Simulation summary

compound	symmetry	system	functional	work function φ [eV]	measured
cubic BP	-	(1 1 0) facet, 4.8 Å slab	DFT-PBEsol	5.9	-
RuVO4	Cmmm	(100) surface, 9.8 Å film	optB88-vdW	5.4	-
Al₅ScN₆	C2/m, No. 12	(0 1 0) facet, 4.4 Å slab	vdW-DF-cx	4.4	-
RuGe	Pm3̄m, No. 221	(1 1 0) facet, 4.3 Å slab	DFT-r2SCAN	4.6	-
Co3Al4	C2/m	(001) surface, 9.0 Å film	DFT-PBEsol	4.3	-
SnO₂	-	thin film exposing the (010) face, about 12 Å thick, with sulfur in place of the outermost oxygen	DFT-PBE	5.6	-
Pd	Fm3̄m, No. 225	(0 0 1) facet, 3.9 Å slab	BLYP	4.9	Pd (Fm-3m): work function 5.33 eV (from a review of measurements)
B₂NP	R3m, No. 160	(112̄0) facet, 4.4 Å slab	DFT-PBEsol	5.5	-